Calculated properties

We ran r²SCAN on ordered Ga$_{0.8}$Al$_{0.2}$N [I-4m2, #119] and found that its lowest optical phonon at the zone centre (negative if imaginary) is 133.2 cm⁻¹, its mean lattice thermal conductivity at 300 K is 114.9 W/(m K), its lattice thermal conductivity across the c axis at 300 K is 133.1 W/(m K) and its mean lattice thermal conductivity at 300 K with a single isotope of each element is 129.5 W/(m K).
Measurements on unstrained BaTiO3 (Amm2) find a highest zone-centre phonon of 532 cm⁻¹ (Raman scattering). We ran r²SCAN on orthorhombic BaTiO$_3$ (strained +3% in shear between [010] and [001]) (remark: without LO-TO splitting) and found that its top optical phonon is 554 cm-1.
We ran rVV10 on Pb$_2$ZnO$_2$I$_2$ [C2/m, #12] and found that its lowest optical phonon at the zone centre (negative if imaginary) is 49.88 cm⁻¹.
When CaO$_4$ [P2/m, #10] is calculated with r2SCAN+D3(BJ), the bulk modulus is 51 GPa.
When K$_3$Br$_2$ClF$_6$ [C2/m, #12] is calculated with PET-MAD-S 1.6 (machine-learned potential), the volume is 22.6 Å³/atom.
We ran PBEsol on NiAl$_4$Ge [P4/mmm, #123] and found that its lowest optical phonon at the zone centre (negative if imaginary) is 126.8 cm⁻¹.
When Ag$_2$HgSiS$_2$Se$_2$ [C2, #5] is calculated with PBEsol (remark: doubtful: the gap is so narrow that the bands may be inverted), the mean electron mass is 0.10 m_e.
We ran PET-OMAD-S (machine-learned potential) on ordered Ba$_{0.5}$Sr$_{0.5}$ [Pm-3m, #221] and found that its bulk modulus is 10 GPa.
When WAg$_5$ [R32, #155] is calculated with SOGGA, the density of states within about 0.2 eV of the Fermi level is 0.970 states/eV per atom, the shear modulus (Hill average) is 46.42 GPa, the Young's modulus (Hill average) is 126.9 GPa, the elastic constant C11 is 249.3 GPa, the elastic constant C12 is 134.8 GPa and the elastic constant C13 is 104.1 GPa.
We ran vdW-DF2 on Sc$_2$Ni$_2$Ge [Immm, #71] and found that its volume is 16.9 Å³/atom.
When SrHfAu$_2$ [P4/mmm, #123] (lattice parameters set to SrHfPd$_2$ values) is calculated with HSE06, the density of states within about 0.2 eV of the Fermi level is 0.522 states/eV per atom.
We ran MACE-MPA-0 (machine-learned potential) on AgMg$_3$Zn$_2$ [Amm2, #38] and found that its shear modulus (Hill average) is 18.87 GPa, its Young's modulus (Hill average) is 50.10 GPa, its highest zone-centre vibration of the computed cell is 256.4 cm⁻¹, its energy of mixing from AgZn5 and AgMg5 in the P-62m structure is -50.12 meV/atom, its Poisson's ratio (Hill average) is 0.328 and its longitudinal speed of sound in a polycrystal is 3.952 km/s.
When Nb$_4$VN$_5$ [Amm2, #38] is calculated with MACE-MPA-0 (machine-learned potential), the bulk modulus is 355 GPa.
We ran PET-MAD-S 1.6 (machine-learned potential) on SrScGa [P4/nmm, #129] and found that its volume is 28.4 Å³/atom.
When Sc$_6$In$_3$PN$_2$ [C2/m, #12] is calculated with r2SCAN+SOC, the energy of formation is -1.23 eV/atom.
We ran HSE06 on ordered Sc$_{0.625}$In$_{0.375}$N [Pmmm, #47] and found that its calculated band gap is 1.84 eV.
We ran PBEsol on Li2TiF6 [P-31m] (remark: without LO-TO splitting) and found that its top optical phonon is 591 cm-1.
We ran rMS-RPBEl on Cs3Ag2Cl2Br3 [I4/mmm] and found that its volume is 41.8 Å³/atom.
When Ru2Si [P-62m] is calculated with HISS, the volume is 13.0 Å³/atom.
We ran r²SCAN on ordered Sn$_{0.7}$Si$_{0.3}$ [R3m, #160] (remark: without LO-TO splitting) and found that its top optical phonon is 439 cm-1.
We ran PBEsol on SrBaPCl [P3m1, #156] and found that its calculated smallest direct gap is 1.662 eV.
We ran r²SCAN on ordered Sc$_{0.75}$Ga$_{0.25}$N [Cmmm, #65] (remark: without LO-TO splitting) and found that its top optical phonon is 681 cm-1.
Experimentally, unstrained ZnO (zinc blende, F-43m) has a band gap of 3.27 eV. When zinc-blende ZnO (+1.2% strain applied along the [001] axis) is calculated with GW (G0W0@r2SCAN), the calculated smallest direct gap is 2.291 eV.
When Al$_6$P$_5$As [P-4m2, #115] is calculated with HSE06, the calculated band gap is 2.14 eV.